Simulation summary

H<sub>6</sub>Na<sub>2</sub>Si (P-3m1, #164)
functional: r²SCAN
volume per atom: 9.4 Å³ per atom

As<sub>2</sub>HNa<sub>5</sub> (R3m, #160)
functional: PBEsol
volume per atom: 22.2 Å³ per atom

Pb5Po3Se2 (R-3m)
functional: r2SCAN+rVV10
volume per atom: 33.1 Å³ per atom

BaSiS3 (P-1)
functional: r²SCAN
volume per atom: 27.4 Å³ per atom

F<sub>6</sub>HfSr (Cmme, #67)
functional: r²SCAN
volume per atom: 13.6 Å³ per atom
measured: F6HfSr (P21/c): volume = 15.94 Å³/atom (293 K, diffraction)

NaCa4(BO3)3 (Pm)
functional: r²SCAN
volume per atom: 11.4 Å³ per atom
measured: NaCa4(BO3)3 (Ama2): volume = 11.50 Å³/atom (295 K, diffraction)

LuNbO<sub>6</sub>Ti (P1, #1)
functional: HSE06
volume per atom: 12.4 Å³ per atom

YB2C2 (P4/mbm)
functional: r2SCAN+rVV10
volume per atom: 10.1 Å³ per atom